{"compound": "NaBeAs", "space_group": "P6̄m2", "method": "r²SCAN", "calculated Eg (direct) [eV]": 1.761}
{"compound": "ordered AgIn₀.₅Ga₀.₅Te₂", "space_group": "I4̄", "system": "at 8 GPa", "method": "HSE", "calculated Eg (direct) [eV]": 1.537, "lab value": "AgIn0.5Ga0.5Te2 (alloy, I-42d): band gap = 1.16 eV (film, 295 K, optical absorption edge)"}
{"compound": "CsPb2F5", "space_group": "I4/mmm", "system": "-1.6% uniaxial strain along [100]", "method": "optB86b-vdW", "calculated Eg (direct) [eV]": 3.717}
{"compound": "Au₃VTe₄", "space_group": "P4̄3m", "method": "RS-DDH", "calculated Eg (direct) [eV]": 1.134}